We ran MACE-MPA-0 (machine-learned potential) on Bi7Sb (R3m, No. 160) and found that its V/N is 36.5 Å³ per atom.

We ran PBEsol on Ge2O6Ti (I4/mmm, No. 139) and found that its V/N is 9.1 Å³ per atom.

We ran PBEsol on Mg2O6PbZr (Fm-3m, No. 225) and found that its V/N is 13.9 Å³ per atom.

We ran MACE-MPA-0+D3(BJ) (machine-learned potential) on O4SiTi (Cmmm, No. 65) ((001)-plane biaxial strain: +2%) and found that its V/N is 9.4 Å³ per atom.

When monoclinic Cu2S3Sn ((001)-plane biaxial strain: -2%) is calculated with PBE, the V/N is 20.1 Å³ per atom. Measurements on unstrained Cu2S3Sn (Cc) find a volume of 20.11 Å³/atom (diffraction).

We ran vdW-DF-cx on AuAlPCl (R3m) and found that its V/N is 19.4 Å³ per atom.

We ran PET-OMat-S (machine-learned potential) on SiZrO4 (P21/c) (at 3 GPa) and found that its V/N is 10.2 Å³ per atom. Experiment gives SiZrO4 (I41/amd) at ambient pressure a volume of 10.95 Å³/atom (diffraction).

We ran r²SCAN+D3(BJ) on α-BeCl2 (Ibam, No. 72) and found that its V/N is 21.6 Å³ per atom. In the lab, it shows a volume of 22.58 Å³/atom (diffraction).

We ran PBE on fluorite-type NiSi2 and found that its V/N is 13.4 Å³ per atom. Experiment gives it a volume of 13.17 Å³/atom (diffraction).

When Co5NiPd2 (P3m1, No. 156) is calculated with MACE-MPA-0 (machine-learned potential), the V/N is 12.2 Å³ per atom.

We ran PET-OMAD-S (machine-learned potential) on C3GeTa4 (P-43m, No. 215) (+1% axial strain in the [001] direction) and found that its V/N is 15.9 Å³ per atom.

When WRu3 (Pmmm) is calculated with SCAN, the V/N is 14.0 Å³ per atom.

We ran TPSS on Au (Fm-3m) and found that its V/N is 17.5 Å³ per atom. Experiment gives it a volume of 16.96 Å³/atom (diffraction).

When O2Ti (Pnma, No. 62) is calculated with Buckingham (force field), the V/N is 17.1 Å³ per atom. In experiments on O2Ti (P42/mnm), the volume is 10.41 Å³/atom (diffraction).

We ran PBEsol on CaTeO4 (P6222) and found that its V/N is 18.3 Å³ per atom. Experiment gives CaTeO4 (Pna21) a volume of 16.87 Å³/atom (293 K, diffraction).

We ran PBE on N3NbTa5 (Cm, No. 8) ((001)-plane biaxial strain: -2%) and found that its V/N is 13.2 Å³ per atom.

We ran rigid-ion Morse (force field) on cubic BaZrO3 (Pm-3m) (+2% biaxial strain in the (111) plane) and found that its V/N is 15.1 Å³ per atom. Experimentally, unstrained BaZrO3 (Pm-3m) has a volume of 14.73 Å³/atom (diffraction).

We ran PBE on SnSiO4 (Cmmm) and found that its V/N is 10.3 Å³ per atom.

When Mo2N3Ta (P-3m1, No. 164) is calculated with PET-MAD-S 1.6 (machine-learned potential), the V/N is 10.3 Å³ per atom.

When TaNb3As2P2 (Cm) (+0.75% biaxial strain in the (010) plane) is calculated with PET-OMat-S (machine-learned potential), the V/N is 17.1 Å³ per atom.

We ran EAM (force field) on 4H-Cu (P63/mmc) and found that its V/N is 11.8 Å³ per atom. In the lab, Cu (Fm-3m) shows a volume of 11.60 Å³/atom (diffraction).

We ran SevenNet-0 (machine-learned potential) on AsPt2Sb (P-6m2, No. 187) ((0001)-plane biaxial strain: +1%) and found that its V/N is 20.1 Å³ per atom.

We ran PBEsol on FeSb (P6_3/mmc, No. 194) (remark: doubtful) and found that its V/N is 16.4 Å³ per atom.

When CN3Nb2V2 (Cm, No. 8) (-1% axial strain in the [001] direction) is calculated with PBE, the V/N is 10.0 Å³ per atom.

We ran PBEsol on GeNiRuSi (P2_1/m, No. 11) ((010)-plane biaxial strain: +3%) and found that its V/N is 13.8 Å³ per atom.

When BiNiO3 (R3c, No. 161) is calculated with PBE, the V/N is 11.8 Å³ per atom.

We ran PBE+D3(BJ) on ClFLi2 (P4/mmm, No. 123) and found that its V/N is 12.6 Å³ per atom.

When GaInTe2 (I222, No. 23) is calculated with PBE, the V/N is 31.2 Å³ per atom.

When CaCdSn (P-62m, No. 189) is calculated with PBE, the V/N is 27.1 Å³ per atom.

We ran MACE-MPA-0 (machine-learned potential) on ClI2K3 (P-3m1, No. 164) ((11-20)-plane biaxial strain: -1.2%) and found that its V/N is 40.5 Å³ per atom.

When orthorhombic perovskite BaO3Pb (starting from the Imma phase) is calculated with PBEsol, the V/N is 15.8 Å³ per atom. In the lab, it shows a volume of 15.44 Å³/atom (diffraction).

When GeNi2Pt2Si3 (Pm, No. 6) is calculated with PET-OMat-S (machine-learned potential), the V/N is 14.1 Å³ per atom.